Calculated properties

NiClI (R3m) by HSE06 → calculated band gap 2.03 eV
cobalt monoaluminide (CoAl), (100)-oriented film, ~8 Å thick, indexed on the ordered crystal's axes by LDA → calculated band gap 0.00 eV
Al5GaP3As3 (P31m) by PBE → calculated band gap 1.36 eV
In2Al2AsSb3 (Pm) by PBEsol → calculated band gap 0.00 eV
AlGaO3 (R32) by HSE06@PBE → calculated band gap 5.84 eV [experiment: AlGaO3 (alloy, R-3c): band gap 6.45 eV (film, XPS energy-loss onset)]
TiGeO4 (P21/c) by HSE06 → calculated band gap 3.22 eV
Sn4S5Se3, isolated sheet by PBE → calculated band gap 0.90 eV
SnGeSeTe (R3m), (11-20) slab, film thickness 4.2 Å by HSE06@PBE → calculated band gap 1.24 eV
SnGeN2 (Ima2), (010) slab, film thickness 7.8 Å by HSE06 → calculated band gap 1.97 eV
YInSSe2 (R3m), isolated sheet, 3-layer slab by LDA (remark: doubtful: the gap is so narrow that the bands may be crossed or inverted) → calculated band gap 0.11 eV
Sc2Si3N4O3 (P-421m) by HSE06 → calculated band gap 3.75 eV
ScIn2Ga3N6 (Cm) by r²SCAN0 → calculated band gap 2.97 eV